{"formula": "cubic SnCsBr3", "xc": "PBE", "remark": "without LO-TO splitting", "highest zone-center phonon frequency [cm⁻¹]": 40}
{"formula": "LaSO", "sg": "No. 64", "case": "ε_[100] = -1.5%, uniaxial", "xc": "MACE-MPA-0 (machine-learned potential)", "remark": "without LO-TO splitting", "highest zone-center phonon frequency [cm⁻¹]": 469, "measured": "unstrained LaSO (Cmce): highest zone-centre phonon = 498 cm⁻¹ (powder, Raman)"}
{"formula": "AlCuCoIr", "sg": "No. 216", "xc": "PET-OMat-S (machine-learned potential)", "remark": "without LO-TO splitting", "highest zone-center phonon frequency [cm⁻¹]": 318}
{"formula": "Pt2Si3", "sg": "No. 194", "xc": "r²SCAN", "remark": "without LO-TO splitting", "highest zone-center phonon frequency [cm⁻¹]": 348}
{"formula": "GaSc7N8", "sg": "No. 12", "xc": "PET-OMat-S (machine-learned potential)", "remark": "without LO-TO splitting", "highest zone-center phonon frequency [cm⁻¹]": 633}
{"formula": "AgAsO2", "sg": "P4mm", "case": "at 1.5 GPa", "xc": "PBEsol", "remark": "without LO-TO splitting", "highest zone-center phonon frequency [cm⁻¹]": 387}
{"formula": "alpha-Li2O", "case": "(110) in-plane biaxial strain of +1.2%", "xc": "PBEsol", "remark": "without LO-TO splitting", "highest zone-center phonon frequency [cm⁻¹]": 532, "measured": "unstrained Li2O (antifluorite, Fm-3m): highest zone-centre phonon = 520 cm⁻¹ (powder, Raman spectroscopy)"}
{"formula": "Nb2PbSrO6", "sg": "No. 123", "xc": "MACE-MPA-0 (machine-learned potential)", "remark": "without LO-TO splitting", "highest zone-center phonon frequency [cm⁻¹]": 535}
{"formula": "Li2La", "sg": "No. 191", "xc": "PBE", "remark": "without LO-TO splitting", "highest zone-center phonon frequency [cm⁻¹]": 276}
{"formula": "In5P3As2", "sg": "No. 119", "xc": "SevenNet-0 (machine-learned potential)", "remark": "without LO-TO splitting", "highest zone-center phonon frequency [cm⁻¹]": 301}
{"formula": "InIrPt2", "sg": "No. 123", "xc": "MACE-MPA-0 (machine-learned potential)", "remark": "without LO-TO splitting", "highest zone-center phonon frequency [cm⁻¹]": 170}
{"formula": "AlScN2", "sg": "No. 123", "case": "external pressure of 6 GPa", "xc": "PBE", "remark": "without LO-TO splitting", "highest zone-center phonon frequency [cm⁻¹]": 641}